{"formula": "Rb4ZnPAs", "sg": "R3m", "xc": "revPBE+D3(BJ)", "computed band gap [eV]": 0.8}
{"formula": "In2AlSbAs2", "sg": "I-4m2", "case": "-3% biaxial strain in the (001) plane, other dimensions held", "xc": "PBE0", "computed band gap [eV]": 1.3}
{"formula": "ZrO2", "sg": "Pbcn", "xc": "PW91", "computed band gap [eV]": 4.2, "experiment": "ZrO2 (phase not stated): band gap 5.8 eV"}
{"formula": "BaSrHf2O6", "sg": "Imm2", "xc": "HSE06+D3(BJ)-ATM", "computed band gap [eV]": 5.5}
{"formula": "In3Ga2AlN6", "sg": "Cm", "xc": "PBE0@PBE", "computed band gap [eV]": 2.4}
{"formula": "YSc2InN4", "sg": "P4mm", "case": "-0.75% biaxial strain in the (001) plane", "xc": "GW (G0W0 from PBE)", "computed band gap [eV]": 1.1}
{"formula": "Ti2TaNbN4", "sg": "R3m", "case": "+0.8% biaxial strain in the (0001) plane", "xc": "DFT (PBEsol)", "computed band gap [eV]": 0.0}
{"formula": "cubic LaAlO3", "sg": "Pm-3m", "case": "+1% biaxial strain in the (001) plane", "xc": "GW (G0W0 from PBE)", "computed band gap [eV]": 4.6, "experiment": "unstrained LaAlO3 (perovskite, R-3c): band gap 5.6 eV"}
{"formula": "MgCd2Zn3O6", "sg": "C222", "case": "-0.5% biaxial strain in the (010) plane", "xc": "PBEsol+D3", "computed band gap [eV]": 0.6}
{"formula": "zinc-blende ZnS", "sg": "F-43m", "case": "-1.2% biaxial strain in the (001) plane", "xc": "GW (G0W0 from LDA)", "computed band gap [eV]": 3.4, "experiment": "unstrained ZnS (sphalerite, F-43m): band gap 3.6 eV"}
{"formula": "Zn2TiGeO6", "sg": "R3", "xc": "PBEsol+U", "computed band gap [eV]": 2.9}
{"formula": "MgGeN2", "sg": "R-3m", "case": "+2% biaxial strain in the (0001) plane", "xc": "DFT (PBE)", "computed band gap [eV]": 2.2, "experiment": "MgGeN2 (Pna21): band gap 4.28 eV (film, optical transmittance)"}